First-principles data

TaW₂Cu (F4̄3m, No. 216)
functional: PBE+SOC
theoretical band gap: 0.0 eV

ZrSiC₂ (P3m1, No. 156), biaxially strained by -1.5% in the (0001) plane
functional: MACE-MPA-0 (machine-learned potential)
volume per atom: 13 Å3/atom

zinc-blende boron monophosphide (F4̄3m, No. 216), uniaxial strain ∥ [111]: +1.5%, transverse dimensions constant
functional: PBE+D3(BJ)
strain energy per atom: 3.288 meV atom⁻¹
σ_uniaxial (tensile > 0): 6.203 GPa

body-centered tetragonal indium metal, sheared by +1.5% between the [001] and [100] axes
functional: DFT-PBEsol
D(E) averaged from about 0.2 eV below to about 0.2 eV above EF: 0.442 states/eV per atom
mean magnitude of the group velocity on the Fermi surface: 15.13 10⁵ m/s
strain energy per atom: 0.194 meV atom⁻¹
tangential stress: 0.137 GPa

Hg₂ZnS₃ (P3m1, No. 156)
functional: DFT (r2SCAN)
effective mass of electrons: 0.06 m₀

ordered YSb₀.₇₅P₀.₂₅ (Pm3̄m, No. 221)
functional: DFT-PBEsol
enthalpy of formation: -1.2 eV atom⁻¹

RuCu (P6̄m2, No. 187)
functional: DFT-PBEsol
volume per atom: 13 Å3/atom

Au₂S (digold sulfide) (Pn3̄m, No. 224), pressure: 2 GPa
functional: DFT-PBE
volume per atom: 25 Å3/atom
measured: Au2S (Pn-3m) at ambient pressure: volume = 21.09 Å³/atom (diffraction)

CdPt (P6̄m2, No. 187)
functional: DFT-PBEsol
bulk modulus K: 167 GPa

HfTi2N3 (I4/mmm)
functional: DFT-PBEsol
elastic constant C33: 571.5 GPa
elastic constant C44: 146.1 GPa
polarization-averaged intraband plasma energy: 6.759 eV
free-carrier plasma energy in the ab plane: 7.820 eV
ωp ∥ c: 3.838 eV
ρ0λ averaged over transport directions: 7.697 10⁻¹⁶ Ω m²

B2 AuZn (Pm3̄m, No. 221), pressure: 20 GPa
functional: rev-vdW-DF2
remark: without LO-TO splitting
maximum zone-center phonon frequency (no LO-TO splitting): 187 1/cm

Ti2InC (P63/mmc)
functional: DFT-PBEsol
enthalpy of formation: -0.8 eV atom⁻¹

BaAu₅ (P6/mmm, No. 191)
functional: DFT (r2SCAN)
enthalpy of formation: -0.5 eV atom⁻¹

ordered Hf₀.₅Zr₀.₅C (P4/mmm, No. 123)
functional: DFT (r2SCAN)
remark: doubtful: it includes the strain energy of another functional's geometry
energy relative to the composition-weighted average of ZrC and HfC in their Fm3̄m forms: 3.114 meV atom⁻¹

AlBP₂ (R3m, No. 160), biaxially strained by -0.5% in the (112̄0) plane
functional: DFT-PBEsol
a-axis lattice constant: 3.493 Å
c: 17.75 Å
mass density: 2.639 g/cm3
average nearest-neighbor distance: 2.068 Å
minimum first-shell distance around B: 1.959 Å
longest center-to-vertex distance in the B coordination polyhedron: 2.110 Å

fluorite-type lanthanum dihydride, biaxially strained by +3% in the (001) plane
functional: DFT-PBE
lowest optical phonon frequency at Γ (imaginary shown as negative): 757.5 1/cm

zinc-blende cadmium(II) telluride (F4̄3m, No. 216)
functional: DFT-PBEsol
volume per atom: 34 Å3/atom
measured: volume = 34.01 Å³/atom (diffraction)

Li₈TeO₃ (Pm3̄m, No. 221)
functional: DFT-PBE
remark: doubtful: the cell and its end members may not have kept one structure
energy relative to the composition-weighted average of Li₂O and Li₂Te in their Fm3̄m forms: 285.3 meV atom⁻¹

HfRu (Pm3̄m, No. 221), at the lattice parameters of TiRu
functional: PBEsol+SOC
D(E) averaged from about 0.2 eV below to about 0.2 eV above EF: 0.231 states/eV per atom
mean magnitude of the group velocity on the Fermi surface: 8.633 10⁵ m/s

RuB₂ (ruthenium diboride) (Fddd, No. 70)
functional: optB88-vdW
remark: doubtful: it includes the strain energy of another functional's geometry
enthalpy of formation: -0.1 eV atom⁻¹

HfTaCN (P4/mmm, No. 123)
functional: DFT-PBEsol
D(E) averaged from about 0.2 eV below to about 0.2 eV above EF: 0.313 states/eV per atom
mean magnitude of the group velocity on the Fermi surface: 9.088 10⁵ m/s
Voigt–Reuss–Hill shear modulus: 201.6 GPa
E_VRH: 498.4 GPa
elastic constant C11: 586.1 GPa
elastic constant C12: 257.5 GPa

D022 NbAl3 (I4/mmm)
functional: DFT-PBEsol
elastic constant C33: 284.1 GPa
elastic constant C44: 109.6 GPa
polarization-averaged intraband plasma energy: 1.640 eV
free-carrier plasma energy in the ab plane: 1.588 eV
ωp ∥ c: 1.740 eV
ρ0λ averaged over transport directions: 73.95 10⁻¹⁶ Ω m²

cubic dimagnesium germanide
functional: DFT-PBEsol
volume per atom: 21 Å3/atom

D022 NbPd₃ (I4/mmm, No. 139), sheared by +2.4% between the [001] and [110] axes
functional: DFT-PBEsol
remark: doubtful: the differences between the cells may be largely numerical noise or rounding
polarization-averaged intraband plasma energy: 4.433 eV
ρ0λ averaged over transport directions: 13.46 10⁻¹⁶ Ω m²

AlCu (P3m1, No. 156)
functional: DFT-PBEsol
D(E) averaged from about 0.2 eV below to about 0.2 eV above EF: 0.294 states/eV per atom
mean magnitude of the group velocity on the Fermi surface: 7.689 10⁵ m/s
polarization-averaged intraband plasma energy: 6.942 eV
free-carrier plasma energy in the ab plane: 6.856 eV
ωp ∥ c: 7.112 eV
ρ0λ averaged over transport directions: 10.00 10⁻¹⁶ Ω m²

CdAs₂O₆ (cadmium metaarsenate) (P3̄1m, No. 162), uniaxial strain ∥ [0001]: +2.25%, transverse dimensions constant
functional: HSE06@PBE
theoretical minimum vertical band gap: 4.173 eV

hexagonal nickel sulphide, pressure: 15 GPa
functional: DFT-PBEsol
D(E) averaged from about 0.2 eV below to about 0.2 eV above EF: 0.557 states/eV per atom
mean magnitude of the group velocity on the Fermi surface: 3.814 10⁵ m/s
polarization-averaged intraband plasma energy: 4.819 eV
free-carrier plasma energy in the ab plane: 4.178 eV
ωp ∥ c: 5.896 eV
ρ0λ averaged over transport directions: 10.19 10⁻¹⁶ Ω m²

AlCu₂ (I4/mmm, No. 139)
functional: DFT-PBEsol
theoretical band gap: 0.0 eV

Ru₃Rh (Pm3̄m, No. 221)
functional: optB86b-vdW
enthalpy of formation: 0.1 eV atom⁻¹

TaTiC₂ (P4/mmm, No. 123)
functional: revPBE
D(E) averaged from about 0.2 eV below to about 0.2 eV above EF: 0.292 states/eV per atom
mean magnitude of the group velocity on the Fermi surface: 6.869 10⁵ m/s

alpha-titanium (P6₃/mmc, No. 194), biaxially strained by -0.8% in the (0001) plane
functional: PET-MAD-S 1.6 (machine-learned potential)
remark: without LO-TO splitting
maximum zone-center phonon frequency (no LO-TO splitting): 188 1/cm

graphite (carbon) (P6₃/mmc, No. 194), biaxially strained by -0.5% in the (0001) plane
functional: rev-vdW-DF2
theoretical band gap: 0.0 eV
measured: unstrained C (graphite, P63/mmc): band gap = 0.0 eV (0 K)